First-principles data

Calculations on scandium aluminum nitride (Sc₂AlN₃) (Immm) with PBEsol yield an atomic volume of 10 A^3/atom.
With MACE-MPA-0 (machine-learned potential), we obtain for Ba3HfPb2O9 (P4/mmm) an atomic volume of 16 A^3/atom.
With PET-OMAD-S (machine-learned potential), we obtain for scandium cobalt germanide (Sc₄Co₇Ge₆) (Im3̄m) (-0.8% strain applied along the [111] axis) an atomic volume of 14 A^3/atom.
Calculations on TeMoO₆ (P4mm) with PBE (remark: doubtful) yield an atomic volume of 14 A^3/atom.
With PBEsol, we obtain for intermetallic TiTaW₆ (Pmmm) (biaxially strained by -0.8% in the (001) plane) an atomic volume of 16 A^3/atom.
With PBE, we obtain for intermetallic LiMg₂Pd (Fm3̄m) an atomic volume of 17 A^3/atom.
Calculations on intermetallic CoFe (R3̄m) (at 7.5 GPa) with PBE yield an atomic volume of 11 A^3/atom. Measurements on CoFe (Pm-3m) at ambient pressure find a volume of 11.66 Å³/atom (diffraction).
Calculations on B2 AlRh (Pm3̄m) with SevenNet-l3i5 (machine-learned potential) yield an atomic volume of 14 A^3/atom.
Calculations on Li2AgBi (F-43m) with r2SCAN yield an atomic volume of 19 A^3/atom. In the lab, it shows a volume of 19.10 Å³/atom (diffraction).
Calculations on intermetallic HfRe₂ (P6₃/mmc) (biaxially strained by -0.75% in the (0001) plane) with SevenNet-l3i5 (machine-learned potential) yield an atomic volume of 17 A^3/atom.
Calculations on In₂SeS (R3m) with PET-OMAD-S+D3(BJ) (machine-learned potential) yield an atomic volume of 26 A^3/atom.
Calculations on Ga₂TeS (R3̄m) (biaxially strained by +0.5% in the (101̄0) plane) with r2SCAN yield an atomic volume of 22 A^3/atom.